Calculated properties

Q: What does r²SCAN give for intermetallic Ti3Ir2RhIn3 (space group P-62m)?
A: The V/N is 16.9 Å³/atom.

Task: estimate the GGA-PBEsol result for intermetallic Ir2Rh3Pt2 (space group P-1).
Answer: V/N 14.1 Å³/atom

Task: estimate the GGA-PBEsol result for intermetallic Sr4Cu2Al3 (space group C2/m).
Answer: V/N 27.2 Å³/atom

Q: What does GGA-PBEsol give for AlCuSSe (space group Cc)?
A: The V/N is 19.6 Å³/atom.

Task: estimate the r²SCAN result for BiGa2O6Sb (space group Cm).
Answer: V/N 13.1 Å³/atom

Q: What does PET-OMat-S (machine-learned potential) give for intermetallic YbHg (space group Pm-3m)?
A: The V/N is 24.5 Å³/atom.
Measurements on it find a volume of 25.97 Å³/atom (diffraction).

Task: estimate the SevenNet-l3i5 (machine-learned potential) result for AuBiOSe (space group Cmme).
Answer: V/N 19.9 Å³/atom

Q: What does HSE give for AuInSSe (space group Cm) (remark: doubtful: this method may have relaxed the cell to another structure than the given one)?
A: The V/N is 28.0 Å³/atom.

Q: What does r2SCAN+rVV10 give for hafnium selenide (HfSe3) (space group P21/m)?
A: The V/N is 23.6 Å³/atom.

Q: What does GGA-PBEsol give for Ni2AgSn4 (space group R-3m)?
A: The V/N is 19.5 Å³/atom.

Q: What does PET-OMAD-S (machine-learned potential) give for Y3Au2Zn (space group P4/mmm)?
A: The V/N is 22.2 Å³/atom.

Q: What does GGA-PBEsol give for Ta2Mo4C5 (space group P1)?
A: The V/N is 11.3 Å³/atom.

Task: estimate the GGA-PBEsol result for sodium manganese oxide (NaMn3O6) (space group C2/m).
Answer: V/N 11.7 Å³/atom

Q: What does SevenNet-0 (machine-learned potential) give for holmium titanium germanide (HoTiGe) (space group P4/nmm)?
A: The V/N is 20.9 Å³/atom.
Experimentally, HoTiGe (P4/nmm) has a volume of 20.30 Å³/atom (diffraction).

Q: What does PET-OMat-S (machine-learned potential) give for intermetallic Ti6Fe2Co3Ir (space group I4mm)?
A: The V/N is 13.5 Å³/atom.

Q: What does rev-vdW-DF2 give for OsO2Br2 (space group Fmmm) (remark: doubtful: it relaxed to a cell whose proportions differ from the given one's by over 8%)?
A: The V/N is 20.9 Å³/atom.